First-principles data

At the GFN1-xTB (tight binding) level, GaAl₄P₂As₃ [I4̄m2] (uniaxial strain ε = +0.75% along [110]) shows a V/N of 21.8 A^3/atom.
At the r2SCAN level, MgSiSb₂ [Pna2₁] shows a theoretical minimum direct band gap of 1.284 eV.
According to PBEsol, CsNaMoCl₆ [P312] (under biaxial strain of +1.2% in the (0001) plane) has a density of states within about 0.2 eV of the Fermi energy of 0.824 states/eV per atom, a spin polarization near E_F of 100 %, a largest atomic spin magnetic moment of 1.428 Bohr magnetons, a strain energy of 0.566 meV/atom and an average in-plane stress (tensile positive) of 0.206 GPa.
At the HISS level, WMo2 [P-1] shows a theoretical E_gap of 0.00 eV.
According to r²SCAN+D4, Ca3SbBrCl2 [P4/mmm] (remark: without LO-TO splitting) has a highest Γ-point phonon frequency of 269 1/cm.
According to r²SCAN+D3(BJ), Ca₂LaSc [P4mm] (remark: doubtful) has an average Fermi velocity of 1.705 10⁵ m/s.
At the HISS level, LaScSe₂ [R3̄m] shows a density of states within about 0.2 eV of the Fermi energy of 0.392 states/eV per atom and an average Fermi velocity of 6.847 10⁵ m/s.
At the r²SCAN+D3(BJ) level, Tl₂Ga₂Se₃Te [R3m] (under biaxial strain of +2.4% in the (0001) plane) shows a minimum optical phonon frequency ω_min at the Γ point (imaginary modes negative) of 17.47 1/cm.
At the PBEsol level, Pt₅In [P6̄2m] (under biaxial strain of +0.8% in the (0001) plane) shows a theoretical E_gap of 0.00 eV.
At the r2SCAN level, Ti₂Ru₃Bi₂ [R3m] shows a V/N of 17.8 A^3/atom.
According to r²SCAN+D3(BJ)-ATM, MgScNO [Pmma] has a formation energy of -2.46 eV atom⁻¹.
At the MS0 level, LiCuAl2Te4 [I-4] (remark: doubtful) shows a conduction-band effective mass of 0.20 m_0.
At the PET-OMat-S+D3(BJ) (machine-learned potential) level, ScAs3Se6 [R3m] shows a V/N of 22.8 A^3/atom.
At the TM level, LiAlI₄ [I4̄] (under biaxial strain of -1% in the (100) plane) (remark: doubtful: the cell may not be fully relaxed) shows a V/N of 37.7 A^3/atom.
According to HSE06, Sc2GaN3 [I4/mmm] (+2% biaxial strain in the (001) plane) has a theoretical minimum direct band gap of 1.604 eV and an average in-plane stress (tensile positive) of 6.598 GPa.
According to PBEsol, Ti2ZnGa [I4/mmm] (remark: without LO-TO splitting) has a highest Γ-point phonon frequency of 282 1/cm.
At the HSE06 level, HfPtNiZn [F4̄3m] (under biaxial strain of +1% in the (111) plane) (remark: without LO-TO splitting) shows a highest Γ-point phonon frequency of 172 1/cm.
At the r2SCAN level, Y2FeZnC [P4/mmm] (+3.6% uniaxial strain along [110]) (remark: without LO-TO splitting) shows a highest Γ-point phonon frequency of 722 1/cm.
At the r2SCAN level, Cu₂CdSiS₂Te₂ [C2] shows a conduction-band effective mass of 0.15 m_0.
According to SevenNet-0 (machine-learned potential), KNa₂TlBrCl₃ [Pm] (under biaxial strain of +3% in the (001) plane) has a minimum optical phonon frequency ω_min at the Γ point (imaginary modes negative) of 40.28 1/cm.
According to HSE06, MgScCu [I4mm] has a B_0 of 60 GPa.
At the rev-vdW-DF2 level, AuIn2SbTe2 [I-4m2] (on the lattice of AgIn2SbTe2) shows a minimum optical phonon frequency ω_min at the Γ point (imaginary modes negative) of 21.90 1/cm.
According to r2SCAN, In₂O₃ [P4̄2₁c] has a V/N of 15.3 A^3/atom. As measured, In2O3 (R-3c) has a volume of 12.61 Å³/atom (diffraction).
According to HSE06, Pb5S3Se2 [R-3m] (-1.5% uniaxial strain along [0001]) has a theoretical E_gap of 0.68 eV.
According to HSE03, RbMg₄Sb₃ [P4/mmm] has a theoretical minimum direct band gap of 1.400 eV.
At the WC level, Zr₄In₃ [P6/mmm] shows a V/N of 21.7 A^3/atom.
At the PBEsol level, MgPdO₃ [R3̄] shows a formation energy of -1.45 eV atom⁻¹.
According to r²SCAN+D3(BJ), ZrTiS₄Br₃Cl [P1] has a V/N of 24.7 A^3/atom.
According to HSE06, Sc₂AgZn [P4/mmm] has a density of states within about 0.2 eV of the Fermi energy of 0.563 states/eV per atom and an average Fermi velocity of 4.336 10⁵ m/s.
According to r2SCAN, Zr3IrNi2Zn3 [P-62m] has an electron-phonon resistivity at 300 K of 58.0 μΩ·cm.
At the r2SCAN level, Cd₃Zn₃SeTe₅ [P3m1] (at 1 GPa) shows a minimum optical phonon frequency ω_min at the Γ point (imaginary modes negative) of 19.32 1/cm.
At the PBEsol level, Sr4PBiO [I4mm] shows a Hill shear modulus of 28.47 GPa, an E_VRH of 70.34 GPa, an elastic tensor component C11 of 87.62 GPa, an elastic tensor component C12 of 27.84 GPa and an elastic tensor component C13 of 22.67 GPa.